Computed values

| compound | symmetry | theory | remark | volume [Å³ per atom] | expt. |
|---|---|---|---|---|---|
| orthorhombic barium plumbate | - | DFT (LDA) | - | 15.2 | volume 15.44 Å³/atom (diffraction) |
| cubic perovskite potassium trifluorozincate | Pm3̄m, #221 | r2SCAN+D3(BJ) | - | 13.1 | volume 13.29 Å³/atom (diffraction) |
| LaIrGe3 | I4mm | PET-OMAD-S (machine-learned potential) | - | 19.5 | - |
| ordered In₀.₇₅Ga₀.₂₅N | R3m, #160 | PET-MAD-S 1.6+D3(BJ) (machine-learned potential) | - | 14.4 | - |
| Ge2Sb2Te5 | Cm | DFT (r2SCAN) | doubtful: the k-mesh, or the interpolation on it, may be too coarse | 32.1 | - |
| CuNiSeS | P3m1 | DFT (r2SCAN) | - | 17.0 | - |
| La3LuO6 | Cm | DFT (LDA) | - | 14.7 | - |
| W₁₂TaMo | P1̄, #2 | GFN1-xTB (tight binding) | - | 16.8 | - |
| SnGeSi14 | R3 | SevenNet-0 (machine-learned potential) | - | 19.6 | - |
| Ti₄Fe₈Sn₃C | Pm3̄m, #221 | DFT (LDA) | - | 12.0 | - |
| ordered Hf₀.₅Zr₀.₅O₂ | Pc, #7 | MACE-MPA-0 (machine-learned potential) | - | 11.5 | - |
| NiCuAlIn | I4/mmm, #139 | DFT-PBE | - | 14.6 | - |
| SnSi₅GeC₅ | Pm, #6 | DFT-PBEsol | - | 12.6 | - |
| RuCoPtNi | P4mm | MACE-MPA-0 (machine-learned potential) | - | 12.9 | - |
| TiVO₄ | I4̄m2, #119 | DFT-PBE | - | 11.4 | - |
| Al₃NP₂ | Pm, #6 | DFT-PBEsol | - | 16.4 | - |